Computed values

When KTlO [C2/m] (+1.6% uniaxial strain along [100], other dimensions held) is calculated with PBEsol, the electron effective mass m* is 0.39 m₀. When CsKNa2Te2 [Pmma] is calculated with r2SCAN, the ΔE relative to the P4mm configuration is -2.592 meV per atom. When TiVIr6 [P-6m2] is calculated with SevenNet-0 (machine-learned potential), the formation enthalpy is -0.60 eV per atom. When Be2Si2P3As [Pm] (P1 order with 50% unlike pairs) is calculated with r2SCAN (remark: doubtful: the gap is so narrow that the bands may be inverted), the hole eff. mass (directional harmonic avg.) is 0.322 m₀. We ran MACE-MPA-0 (machine-learned potential) on layered lithium chromium oxide (+1.6% uniaxial strain along [0001], other dimensions held) (remark: not the ground state) and found that its total energy per atom referenced to zero strain is 1.546 meV per atom and its σ (uniaxial, tension positive) is 3.429 GPa. We ran LDA on magnesium orthogermanate [I-42d] (remark: doubtful: it includes the strain energy of another functional's geometry) and found that its formation enthalpy is -2.57 eV per atom. When L12-ordered CoPt3 is calculated with AM05, the total magnetic moment per atom is 0.71 μ_B/atom. In the lab, it shows a saturation moment per atom of 0.7 μB. When ScZnGa [P-62m] is calculated with BEEF-vdW, the formation enthalpy is -0.42 eV per atom. When C16H4Cl4N4 [P-1] (+0.5% biaxial strain in the (010) plane) is calculated with rVV10, the total energy per atom referenced to zero strain is 0.027 meV per atom and the average in-plane normal stress (+ tensile, − compressive) is 0.071 GPa. We ran PBEsol on MgCo2AsP [Fmm2] (I4mm order) and found that its electronic DOS in a window of about ±0.4 eV centered on the Fermi energy is 0.626 states/eV per atom. We ran PBEsol on 21R-silicon carbide (+6.75% shear strain between [1-100] and [0001]) (remark: doubtful) and found that its electron effective mass m* is 0.44 m₀. As measured, unstrained SiC (α, P63mc) has an electron mass of 0.6 m_e (averaged effective mass). We ran PBEsol on Ba2Au2Sn [C2/c] (remark: without LO-TO splitting) and found that its highest-frequency Γ mode without LO–TO splitting is 119 cm⁻¹.